Computed values

According to DFT (r2SCAN), tetragonal ordered Ba0.5Sr1.5CaMoO6 [P-4m2, No. 115] has a volume of 14.3 Å³/atom. According to MACE-MPA-0 (machine-learned potential), orthorhombic CoFe [Cmmm, No. 65] has a volume of 11.6 Å³/atom. As measured, CoFe (Pm-3m) has a volume of 11.66 Å³/atom (diffraction). At the DFT-PBE level, zabuyelite (Li2CO3) [C2/c] shows a volume of 10.1 Å³/atom. Measurements on it find a volume of 9.74 Å³/atom (diffraction). At the DFT-PBEsol level, tetragonal Sr2CaPbO [P4/mmm, No. 123] shows a volume of 25.4 Å³/atom. At the DFT-PBEsol level, GaAlSb2 [P3m1] shows a volume of 28.9 Å³/atom. According to DFT-PBEsol, orthorhombic Fe2CoNi [Pmmm, No. 47] has a volume of 10.8 Å³/atom. According to rigid-ion Morse (force field), monoclinic ordered Sn0.5Ge0.5O2 [P21/c, No. 14] has a volume of 10.6 Å³/atom. At the PET-OMat-S (machine-learned potential) level, tetragonal ordered Sc0.5Al0.5N [I41/amd, No. 141] shows a volume of 10.1 Å³/atom. At the r²SCAN+D3(BJ) level, rhombohedral molybdenum disulfide shows a volume of 17.8 Å³/atom. When MoS2 (R3m) is measured, the volume is 17.68 Å³/atom (diffraction). According to MACE-MPA-0+D3(BJ) (machine-learned potential), monoclinic NbNO [C2/m, No. 12] has a volume of 13.9 Å³/atom. Measurements on NbNO (P21/c) find a volume of 10.65 Å³/atom (diffraction). At the DFT-PBE level, Ge5Si [Imm2] shows a volume of 23.3 Å³/atom. At the DFT-PBEsol level, monoclinic Sr4Mg2P3Cl3 [C2/m, No. 12] shows a volume of 27.8 Å³/atom. At the PET-OMat-S+D3(BJ) (machine-learned potential) level, rhombohedral GeCrTe3 [R-3, No. 148] shows a volume of 26.4 Å³/atom. Measurements on GeCrTe3 (R-3) find a volume of 27.36 Å³/atom (270 K, diffraction). At the DFT-PBEsol level, InGaSb2 [P3m1] shows a volume of 31.6 Å³/atom. According to DFT-PBE, A-type europium(III) oxide [P-3m1, No. 164] has a volume of 14.7 Å³/atom. In the lab, Eu2O3 (Ia-3) shows a volume of 16.05 Å³/atom (diffraction). At the DFT-PBEsol level, rhombohedral NiFe [R-3m, No. 166] shows a volume of 10.8 Å³/atom. When NiFe (P4/mmm) is measured, the volume is 11.49 Å³/atom (diffraction). According to MACE-MPA-0 (machine-learned potential), cubic ordered AlAs0.25P0.75 [P-43m, No. 215] has a volume of 21.3 Å³/atom. According to PBE+D3(BJ), HfZrTiSe6 [R3] has a volume of 23.0 Å³/atom. At the DFT (LDA) level, NiPdCo4S8 [F-43m] shows a volume of 14.1 Å³/atom. According to PET-OMAD-S (machine-learned potential), orthorhombic Si3GeSn2 [Imm2, No. 44] has a volume of 24.9 Å³/atom. According to SevenNet-0+D3(BJ) (machine-learned potential), monoclinic Y2In2GaN5 [C2/m, No. 12] has a volume of 12.7 Å³/atom. At the DFT-PBEsol level, Ru4Rh2CoNiAl8 [Cmmm] shows a volume of 12.8 Å³/atom. According to MACE-MPA-0 (machine-learned potential), tetragonal ordered SrHf0.5Zr0.5SO2 [I4/m, No. 87] has a volume of 17.1 Å³/atom. According to DFT-PBE, CaCu2ZrSn2 [R3m] has a volume of 21.8 Å³/atom. At the MACE-MPA-0+D3(BJ) (machine-learned potential) level, monoclinic Hg7S2Te5 [Cm, No. 8] shows a volume of 32.5 Å³/atom. According to SevenNet-0 (machine-learned potential), GeSc2Se2Te2 [Imm2] has a volume of 27.0 Å³/atom. At the DFT-PBE level, hexagonal YZrCo6B4 [P6/mmm, No. 191] shows a volume of 10.6 Å³/atom. According to DFT-PBEsol, cubic Li2RhGa [F-43m, No. 216] has a volume of 12.9 Å³/atom. Experiment gives it a volume of 13.72 Å³/atom (diffraction). At the DFT-PBEsol level, AuGaTe2 [Cm] shows a volume of 30.2 Å³/atom. According to DFT-PBE, α-tin monosulfide has a volume of 25.6 Å³/atom. Experimentally, it has a volume of 24.54 Å³/atom (diffraction). According to CHGNet 0.3.0 (machine-learned potential), orthorhombic Ir2Co3 [Immm, No. 71] has a volume of 12.3 Å³/atom. At the DFT-PBEsol level, trigonal Sc2GaN3 [P-3m1, No. 164] shows a volume of 10.6 Å³/atom.